Computed values

## monoclinic TaPt2S5Te (Cm)
r²SCAN+D3(BJ) results
volume: 21 Å3/atom

## hexagonal MgAg6Al (P-6m2)
DFT-PBEsol results
volume: 17 Å3/atom

## Cs4Au2PSb (Amm2)
DFT-r2SCAN results
effective mass of electrons: 0.47 m_e

## cubic FeCoAl2 (Fm-3m)
DFT-r2SCAN results
near-Fermi-level density of states (DOS, window half-width ≈ 0.2 eV): 0.678 states/eV per atom
average vF: 3.618 10⁵ m/s
modulus of rigidity (Hill average): 142.2 GPa
aggregate Young's modulus Y (VRH): 344.4 GPa
C11: 357.6 GPa
C12: 119.5 GPa

## trigonal Ge3C (P3m1)
DFT-PBEsol results
volume: 17 Å3/atom

## cubic ScIrFeGa (F-43m)
MACE-MPA-0 (machine-learned potential) results
remark: without LO-TO splitting
maximum zone-center phonon frequency (no LO-TO splitting): 237 cm⁻¹

## monoclinic Sc6BiAs2Se3 (C2/m)
BEEF-vdW results
near-Fermi-level density of states (DOS, window half-width ≈ 0.4 eV): 0.509 states/eV per atom

## Hg7Sn (Fm-3m)
GAM results
lowest optical-branch frequency at the BZ center (negative for an imaginary mode): 17.25 cm⁻¹

## Mg2SnGeP4 (I-4)
DFT-r2SCAN results
formation energy per atom: -0.4 eV per atom

## orthorhombic LaMoN3 (Ama2), with the lattice vectors of YMoN3
DFT-HSE06 results
calculated lowest direct bandgap: 2.314 eV

## Zr2SSeTe2 (P3m1)
r²SCAN+D3(BJ) results
lowest optical-branch frequency at the BZ center (negative for an imaginary mode): 20.78 cm⁻¹

## CuAlS2 (P3m1)
SevenNet-0 (machine-learned potential) results
volume: 19 Å3/atom
experiment: CuAlS2 (I-42d): volume = 18.38 Å³/atom (diffraction)

## rhombohedral MgCd2WO6 (R3), external pressure of 7.5 GPa
DFT-PBEsol results
remark: without LO-TO splitting
maximum zone-center phonon frequency (no LO-TO splitting): 837 cm⁻¹

## cubic VFeSb
DFT-PBEsol results
lowest optical-branch frequency at the BZ center (negative for an imaginary mode): 222.2 cm⁻¹

## MgRuSn (Pmmm)
HISS results
transverse wave speed cT in a polycrystalline solid: 2.962 km/s
Debye temperature (elastic): 361.9 K

## tilasite (CaMgAsO4F)
B1WC results
calculated lowest direct bandgap: 5.973 eV

## rhombohedral Cu2SnBr6 (R-3)
r²SCAN+D3(BJ)-ATM results
volume: 27 Å3/atom

## orthorhombic BeZnTe2 (Pmn21)
DFT-r2SCAN results
mh* (harmonic average over directions): 0.315 m_e
energy difference ΔE with respect to the P-4m2 phase: -4.78 meV atom⁻¹

## trigonal CsLiZnF6 (P312)
DFT (LDA) results
remark: doubtful: it relaxed to a cell whose proportions differ from the given one's by over 8%; without LO-TO splitting
maximum zone-center phonon frequency (no LO-TO splitting): 467 cm⁻¹

## trigonal TiMo3S6Te2 (P3m1), biaxially strained by +1.5% in the (0001) plane
HSE06+D3(BJ) results
near-Fermi-level density of states (DOS, window half-width ≈ 0.4 eV): 0.123 states/eV per atom
E_strained − E_unstrained: 6.681 meV atom⁻¹
average in-plane normal stress (+ tensile, − compressive): 3.753 GPa

## tetragonal AgAl3As2Te2 (P-4m2)
SCAN+rVV10 results
effective mass of electrons: 0.38 m_e

## tetragonal Co2FeAl (P4/mmm)
DFT-HSE06 results
C13: 94.22 GPa
C33: 250.3 GPa
C44: 154.1 GPa
highest spin moment of any atom: 3.193 μB
νH: 0.187
longitudinal sound velocity vl (polycrystalline): 6.500 km/s
experiment: CoFe0.5Al0.5 (Pm-3m): ordered moment = 2.68 μB (film, 10 nm, for Fe, 300 K, XMCD sum rules)

## hexagonal Al2O3 (P63/mmc), external pressure of 8 GPa
PET-OMat-S (machine-learned potential) results
volume: 9 Å3/atom
experiment: Al2O3 (R-3c) at ambient pressure: volume = 8.49 Å³/atom (diffraction)

## rhombohedral Pb5Se4Te (R-3m)
DFT-r2SCAN results
volume: 30 Å3/atom

## chalcopyrite MgGeP2, biaxially strained by +1% in the (100) plane
DFT (LDA) results
calculated energy band gap: 1.3 eV
experiment: unstrained MgGeP2 (sphalerite, F-43m): band gap = 2.0 eV

## hexagonal BaZnOSe (P63mc)
MACE-MPA-0+D3(BJ) (machine-learned potential) results
modulus of rigidity (Hill average): 23.18 GPa
aggregate Young's modulus Y (VRH): 60.93 GPa
C11: 87.91 GPa
C12: 48.49 GPa
C13: 36.70 GPa
C33: 76.71 GPa

## monoclinic CuCdAlS3 (Cm), biaxially strained by -2% in the (001) plane
DFT-HSE06 results
lowest optical-branch frequency at the BZ center (negative for an imaginary mode): 58.94 cm⁻¹

## tetragonal NbZn2Ga (P4/mmm), -1.5% [100] uniaxial strain
DFT-HSE06 results
lowest optical-branch frequency at the BZ center (negative for an imaginary mode): 154.1 cm⁻¹

## rhombohedral Ge5Si3C2 (R3m)
HSE03 results
near-Fermi-level density of states (DOS, window half-width ≈ 0.2 eV): 0.084 states/eV per atom

## AuSb (P63/mmc)
vdW-DF2 results
near-Fermi-level density of states (DOS, window half-width ≈ 0.2 eV): 0.510 states/eV per atom
average vF: 7.588 10⁵ m/s

## hexagonal Zn4TeS3 (P63mc)
DFT-r2SCAN results
mh* (harmonic average over directions): 0.413 m_e
frequency of the highest optical mode at Γ in the computed cell: 314.6 cm⁻¹
E_mix (ref. ZnS and ZnTe, both P63mc): 38.81 meV atom⁻¹

## rhombohedral ZrTi3S8 (R-3m)
DFT-HSE06 results
calculated energy band gap: 0.4 eV